Ac2MnTcO6 in Fm-3m, double counting: following, kelvin: 600; PBEsol+DMFT at 600 K; proportion of states on the magnetic ions at that gap's poorer edge 58 %
Fe₄K₃S₆ in Fmm2; r2SCAN; magnetic moment 0.08 Bohr magnetons per atom
AuCa in Pnma; PBE; magnetic moment 0.00 Bohr magnetons per atom
Ru₂UPa in F-43m; PBE; cell volume per atom 17.8 A^3/atom
CrF₃ (chromium trifluoride) in Fddd; r2SCAN+U with spin-orbit coupling; canting angle of the magnetic moments 0.26 deg; net canted moment per magnetic ion 0.013 μB
monoclinic iron orthoniobate in P2/c; r2SCAN+U; cell volume per atom 10.9 A^3/atom [measured: volume 10.82 Å³/atom (diffraction)]
TiZrAsO in P4/nmm; r2SCAN; magnetic moment 0.00 Bohr magnetons per atom
WSbO₅F in Ima2; r2SCAN; crystallographic density D_x 4.89 g/cc; cohesion energy 5.16 eV/atom